Simulation summary

According to GGA-PBEsol, fcc cobalt metal (001) (10.4 Å thick) has a density of states within about 0.2 eV of the Fermi level of 1.131 states/eV per atom, a spin polarisation near the Fermi level of -74.41 % and a largest spin moment on one atom of 1.879 μB. According to GGA-PBEsol, L12 lanthanum tristannide has a density of states within about 0.2 eV of the Fermi level of 0.622 states/eV per atom. At the GGA-PBEsol level, the (001) surface of Fe [Fm-3m] (3.4 Å film) (remark: doubtful) shows a density of states within about 0.2 eV of the Fermi level of 2.515 states/eV per atom. At the GGA-PBE level, the (010) surface of LiAg3Pd2H4 [Amm2] (4.6 Å film) shows a density of states within about 0.2 eV of the Fermi level of 0.138 states/eV per atom. According to r2SCAN meta-GGA, NiCu5 (010) [C2/m] (11.3 Å thick) has a density of states within about 0.2 eV of the Fermi level of 0.386 states/eV per atom. At the r2SCAN meta-GGA level, the (001) surface plane of NiSi (nickel monosilicide) [Pmmn] (4.7 Å thick) (remark: doubtful) shows a density of states within about 0.2 eV of the Fermi level of 0.326 states/eV per atom. At the GGA-PBEsol level, the (10-10) surface of YSc2N3 [P-3m1] (5.6 Å film) shows a density of states within about 0.2 eV of the Fermi level of 0.447 states/eV per atom. At the revPBE level, Hf4CN3 (11-20) [R-3m] (4.8 Å thick) shows a density of states within about 0.2 eV of the Fermi level of 0.539 states/eV per atom. According to r2SCAN meta-GGA, SrCu2N2 (110) [P2/m] (7.5 Å thick) has a density of states within about 0.2 eV of the Fermi level of 0.561 states/eV per atom. At the GGA-PBE level, hexagonal close-packed zinc metal shows a density of states within about 0.2 eV of the Fermi level of 0.195 states/eV per atom and a mean Fermi velocity of 14.62 10⁵ m/s. At the GGA-PBE level, ordered Ba0.5Sr0.5 (010) [Cmmm] (16.8 Å thick) shows a density of states within about 0.2 eV of the Fermi level of 1.183 states/eV per atom. At the GGA-PBE level, Li2PtSb (110) [F-43m] (13.5 Å thick) shows a density of states within about 0.2 eV of the Fermi level of 0.342 states/eV per atom. At the revPBE level, NiCu2Al3 (10-10) [P-3m1] (10.7 Å thick) shows a density of states within about 0.2 eV of the Fermi level of 0.296 states/eV per atom. At the GGA-PBE level, a (110) thin film of ZrSi2 (zirconium disilicide) (roughly 7 angstroms thick) (remark: doubtful) shows a density of states within about 0.2 eV of the Fermi level of 0.403 states/eV per atom. According to DFT-LDA, the (110) surface plane of Rh (elemental rhodium) [Fm-3m] (8.0 Å thick) has a density of states within about 0.2 eV of the Fermi level of 1.611 states/eV per atom. According to GGA-PBE, ordered Ta0.5Nb0.5 (010) [Cmmm] (11.6 Å thick) has a density of states within about 0.2 eV of the Fermi level of 1.374 states/eV per atom. According to GGA-PBE, the (100) surface of ScAu2 [I4/mmm] (5.3 Å film) has a density of states within about 0.2 eV of the Fermi level of 0.763 states/eV per atom. At the r2SCAN+D3(BJ)+SOC level, a (100) film of Na3Sn (about 10 Å thick) shows a density of states within about 0.2 eV of the Fermi level of 0.537 states/eV per atom. At the GGA-PBE level, HfSnSe4 [P2/m] shows a density of states within about 0.2 eV of the Fermi level of 0.227 states/eV per atom. At the r2SCAN meta-GGA level, a free-standing 2D crystal of VS2 (vanadium(IV) sulfide) [P-3m1] (3 ML) shows a density of states within about 0.2 eV of the Fermi level of 0.670 states/eV per atom. According to GGA-PBE, NiFe [R-3m] has a density of states within about 0.2 eV of the Fermi level of 0.830 states/eV per atom, a mean Fermi velocity of 3.697 10⁵ m/s, a spin polarisation near the Fermi level of -56.49 % and a largest spin moment on one atom of 2.512 μB. When NiFe (alloy, Fm-3m) is measured, the ordered moment is 2.6 μB (for Fe, neutron diffuse scattering). According to PBE+D4, the (11-20) surface of LaCu2 [P6/mmm] (10.7 Å film) has a density of states within about 0.2 eV of the Fermi level of 0.801 states/eV per atom. According to rSCAN, NaTl-type LiCd has a density of states within about 0.2 eV of the Fermi level of 0.306 states/eV per atom and a mean Fermi velocity of 11.04 10⁵ m/s. According to revPBE, rock-salt indium mononitride (001) (13.9 Å thick) (remark: doubtful) has a density of states within about 0.2 eV of the Fermi level of 0.040 states/eV per atom. According to GGA-PBE, PdNiGe2 [P21/m] has a density of states within about 0.2 eV of the Fermi level of 0.349 states/eV per atom. According to PW91, Cu2InAl3 [Fmm2] has a density of states within about 0.2 eV of the Fermi level of 0.358 states/eV per atom. According to DFT-LDA, LiHg3 [P63/mmc] has a density of states within about 0.2 eV of the Fermi level of 0.281 states/eV per atom. At the GGA-PBEsol level, the (10-10) surface of NiAs-type SnCu [P63/mmc] (10.7 Å film) shows a density of states within about 0.2 eV of the Fermi level of 0.482 states/eV per atom. According to GGA-PBE, HfMg (11-20) [P-6m2] (6.1 Å thick) has a density of states within about 0.2 eV of the Fermi level of 1.332 states/eV per atom. According to GGA-PBEsol, rock-salt scandium monoantimonide (001) [Fm-3m] (11.5 Å thick) has a density of states within about 0.2 eV of the Fermi level of 0.196 states/eV per atom. According to GGA-PBEsol, ordered NiGe0.5Si0.5 [Pmc21] has a density of states within about 0.2 eV of the Fermi level of 0.280 states/eV per atom. According to DFT-LDA, a sheet of Hf3ZrSe7Te [Cm] (1 layer) (remark: doubtful) has a density of states within about 0.2 eV of the Fermi level of 0.120 states/eV per atom.